Simulation summary

According to DFT (PBEsol), hexagonal C2 Nb1 Ta1 (P-6m2) has a cell volume per atom of 12.9 Å³/atom.
At the DFT (PBEsol) level, the (1 1 1) surface of cubic Pt1 Ru3 (Pm-3m) (thickness t = 8.8 Å) shows a WF of 5.30 eV.
At the DFT-LDA level, a Si_W⁰ center in tetragonal tungsten silicide (I4/mmm) (27-atom supercell) shows an average outward breathing displacement of the defect's nearest neighbours of 0.029 angstrom and a maximum host-atom displacement Δr_max of 0.046 angstrom.
Experimentally, bulk VO2 (phase not stated) has a band gap of 0.6 eV (approximate value). According to DFT (PBE), the (0 0 1) surface of rutile vanadium(IV) oxide (P42/mnm) (thickness t = 7.0 Å) has a theoretical Eg of 0.00 eV.
At the DFT (PBEsol) level, a V_La⁰ center in trigonal Ga1 La1 Mg1 (P31m) (27-atom supercell) shows an electronic DOS in a window of about ±0.4 eV centered on the Fermi energy of 0.575 states/eV per atom.
According to DFT (PBE), Ga10AlInP10As2 (P1) (remark: doubtful: it includes the strain energy of another functional's geometry) has a ΔE_mix vs. Cm Ga5AlP5As and Cm Ga5InP5As of -0.469 meV per atom.
At the DFT (PBE) level, hexagonal Al1 V1 (P-6m2) shows an electronic DOS in a window of about ±0.4 eV centered on the Fermi energy of 0.808 states/eV per atom.
At the DFT (PBEsol) level, As substituting for C (site 8 of 8) in TiSiC2 (Cm) (1 in 24) shows a total spin moment ms of the cell of 0.999 Bohr magnetons and a maximum site-projected spin moment of 0.106 Bohr magnetons.
When Bi2Se3 (tetradymite-type layered, R-3m) is measured, the optical gap is 0.82 eV (few layers, film, 2 layers, optical absorption). At the PBE0@PBE level, an atomically thin sheet of rhombohedral dibismuth triselenide (layer count 3) shows a theoretical min. direct gap of 1.175 eV.
According to r²SCAN+D3(BJ), a Sb_S center (site 2 of 2) in monoclinic In2 S1 Se1 (Pm) (1 out of 8) has an a-axis length of 6.920 angstrom, a lattice parameter b of 3.995 angstrom, a lattice parameter c of 8.584 angstrom, a doped-site bond distance d_avg, averaged over the 3 nearest neighbours of 2.761 angstrom and a lattice volume change on a per-atom basis of 1.559 %.
At the HSE06@PBE level, an atomically thin sheet of monoclinic Bi2 S3 Sb2 Se1 Te2 (Cm) (layer count 2) shows a theoretical min. direct gap of 0.846 eV.
Experiment gives SiO2 (amorphous) a mean surface energy of 0.26 J/m² (296 K, total surface energy (enthalpy), heat of solution). According to DFT (PBEsol), the (0 0 1) surface of α-cristobalite silicon(IV) oxide (thickness t = 8.8 Å) has a γ_surf of 2.05 J/m².
In the lab, Fe (Im-3m) shows a longitudinal speed of sound of 5.85 km/s (polycrystal, 293 K), a transverse speed of sound of 3240 m/s (298 K, Armco iron) and a Debye temperature of 453 K (calorimetric, fit to whole heat capacity curve). According to MEAM (force field), bcc elemental iron (Im-3m) has a longitudinal acoustic velocity (polycrystalline average) of 6.043 km/s, an aggregate shear-wave velocity VS of 3.304 km/s and an elastic-constant Debye temperature TD of 482.6 K.
When InTe (tetragonal TlSe-type, I4/mcm) is measured, the band gap is 0.4 eV (77 K, scanning tunnelling spectroscopy). According to DFT (PBE), rhombohedral indium(II) telluride (InTe) (R3m) has a theoretical min. direct gap of 0.267 eV.
At the DFT (PBE) level, Hf2ZrTiN4 (Cmmm) shows a ΔHf of -1.72 eV/atom.
At the PBE+D3(BJ) level, cubic Al4 Cu1 O8 Zn1 (F-43m) shows a net magnetization of 0.07 Bohr magnetons per atom.
According to PBEsol+D3(BJ), a sheet of CdZnCl4 (C2/m) (1 layer) has an electron affinity χ of 3.48 eV.
According to DFT-LDA, a V_In⁰ center (site 2 of 2) in trigonal Ga1 In2 Sb3 (P3m1) (24-atom cell, chemical potentials of the pure elements) has a formation energy E_f of 2.11 eV.
According to MACE-MPA-0 (machine-learned potential), a neutral C vacancy in TaMoC2 (P-6m2) (36-atom cell, from the pure elements) has a formation energy E_f of 1.27 eV.
At the PET-OMat-S (machine-learned potential) level, a P_Si center in elemental silicon-I (1 out of 54) shows a ΔE_sub of 0.07 eV.
According to DFT (PBE), the (1 0 0) surface of tetragonal Ba1 S2 Te1 (P-421m) (thickness t = 7.2 Å) (remark: doubtful: it includes the strain energy of another functional's geometry) has a γ_surf of 0.24 J/m².
At the DFT (PBEsol) level, the (11-20) surface of trigonal As1 Ga1 In1 Sb1 (P3m1) (thickness t = 8.6 Å) shows a theoretical Eg of 1.05 eV.
According to optB88-vdW, rhombohedral Bi1 Ge1 In1 Te4 (R3m) has a cell volume per atom of 33.4 Å³/atom.
At the DFT (r2SCAN) level, a Sb_Te center in trigonal Cd3 Se2 Te1 (P3m1) (1 out of 4) shows an a-axis length of 4.409 angstrom, a lattice parameter c of 10.99 angstrom, a doped-site bond distance d_avg, averaged over the 4 nearest neighbours of 2.765 angstrom and a lattice volume change on a per-atom basis of -0.335 %.